Simulation summary

At the DFT-r2SCAN level, TiP2S6 (space group Fdd2, no. 43) (at 600 K) shows a frequency ω at which the normalized cumulative κL of 100 nm grains reaches 50% of 36 cm-1 and a frequency ω at which the normalized cumulative κL of 100 nm grains reaches 90% of 114 cm-1. According to DFT-r2SCAN, lithium dysprosium tetraphosphate (space group C2/c, no. 15) has a phonon cutoff frequency of 1347 cm-1, a highest LO phonon frequency at Γ of 1338 cm-1, a mean phonon frequency of 530 cm-1, a Debye temperature θD from the average phonon frequency of 1017 K, a width of the largest phonon bandgap of 106 cm-1 and a phonon zero-point energy EZP of 98.6 meV per atom. According to HSE06 + spin-orbit coupling, electrons in wurtzite-derived Mg2SbN3 (space group Cmc21) has a Seebeck coefficient at 900 K and a carrier concentration of 1e+18 cm⁻³ of -459 uV/K, a Seebeck coefficient at 900 K and a carrier concentration of 1e+19 cm⁻³ of -265 uV/K and a Seebeck coefficient at 900 K and a carrier concentration of 1e+20 cm⁻³ of -104 uV/K. According to r2SCAN and r2SCAN+rVV10, 3R-molybdenum ditelluride has a no of 4.341 and a nc of 2.933. Experiment gives MoTe2 (2H, P63/mmc) a refractive index of 4.84 (at 1550 nm, in the basal plane, spectroscopic ellipsometry) and a refractive index of 3.3 (at 1550 nm, along c, spectroscopic ellipsometry). At the r2SCAN+rVV10 level, C3H3F3NNaO3S (space group Pnma) (remark: without LO-TO splitting) shows an ω_max(Γ) of 3152 cm-1. At the r2SCAN+U level, AgNiGaF6 (space group P-31c) (at 600 K) shows a frequency below which phonons contribute 50% of κL of 53 cm-1 and a frequency below which phonons contribute 90% of κL of 229 cm-1. At the r2SCAN + spin-orbit coupling level, mobile electrons in Al2SbP (space group P-4m2, no. 115) (remark: The undoped crystal's own electrons and holes change the coefficient by 10 μV/K or more up to 10¹⁸ per cm³ at 900 K, and the second set's often at heavier doping and lower temperature too. Those values hang on the gap, and on giving electrons and holes the same relaxation time. r2SCAN usually makes a gap too narrow. HSE06 gives these bands a gap of 1.05 eV) shows a (PF/τ)_max (300 K) of 4.2 ×10¹⁰ W/(m K² s), a (PF/τ)_max (600 K) of 12 ×10¹⁰ W/(m K² s) and a (PF/τ)_max (900 K) of 27 ×10¹⁰ W/(m K² s). At the DFT-r2SCAN level, Cr3S4-type FeTi2S4 (space group C2/m) shows a Fe–S nearest-neighbor distance of 2.41 Å and a Ti–S nearest-neighbor distance of 2.42 Å. At the r2SCAN + spin-orbit coupling level, holes in the valence band of Cs2NaSmCl6 (space group Fm-3m, no. 225) shows a (PF/τ)_max (300 K) of 26 ×10¹⁰ W/(m K² s), a (PF/τ)_max (600 K) of 39 ×10¹⁰ W/(m K² s) and a (PF/τ)_max (900 K) of 43 ×10¹⁰ W/(m K² s). According to DFT-r2SCAN, Li3FeN2 (space group Ibam) (at 600 K) has an a-axis κph within one 100 nm crystallite of 4.7 W/mK, an intragrain lattice thermal conductivity along b for a grain size of 100 nm of 2.9 W/mK and an intragrain lattice thermal conductivity along c for a grain size of 100 nm of 8.2 W/mK. According to DFT-r2SCAN, B2 YTl has a critical temperature Tc (Coulomb pseudopotential μ* = 0.10) of 0.12 K and a critical temperature Tc (Coulomb pseudopotential μ* = 0.16) of 0.00 K. According to r2SCAN+rVV10 and r2SCAN, CsNdTe2 (space group R-3m, no. 166) has a wavenumber of the most intense infrared band of 102 cm-1, an integrated intensity of the strongest infrared absorption band of 548 km/mol, an infrared intensity sum of 663 km/mol and a highest infrared-active longitudinal optical mode frequency of 160 cm-1. According to r2SCAN + spin-orbit coupling, mobile electrons in Zn3Mo2O9 (space group P2_1/m, no. 11) (remark: The electrons are so heavy that they may hop rather than move in bands, which the calculation assumes) has a Seebeck coefficient at room temperature and a carrier concentration of 1e+18 cm⁻³ of -676 uV/K, a Seebeck coefficient at room temperature and a carrier concentration of 1e+19 cm⁻³ of -478 uV/K, a Seebeck coefficient at room temperature and a carrier concentration of 1e+20 cm⁻³ of -283 uV/K and a Seebeck coefficient at room temperature and a carrier concentration of 1e+21 cm⁻³ of -111 uV/K. At the DFT-r2SCAN level, pseudowollastonite-type strontium metasilicate shows a fixed-lattice el-ph contribution to dE_g/dT at room temperature of -0.97 meV/K, a fixed-lattice el-ph contribution to ΔEg(ZPR) of -609 meV and a phonon-induced band gap shift at room temperature (fixed lattice, including zero-point motion) of -780 meV. According to r2SCAN + spin-orbit coupling, holes in Ba3ZnSb2O9 (space group P63/mmc) has a (PF/τ)_max (300 K) of 22 ×10¹⁰ W/(m K² s), a (PF/τ)_max (600 K) of 32 ×10¹⁰ W/(m K² s) and a (PF/τ)_max (900 K) of 34 ×10¹⁰ W/(m K² s). According to DFT-r2SCAN, Ti2GeSi3 (space group C2221) (at 600 K) has a frequency below which phonons contribute 50% of κL of 80 cm-1 and a frequency below which phonons contribute 90% of κL of 229 cm-1.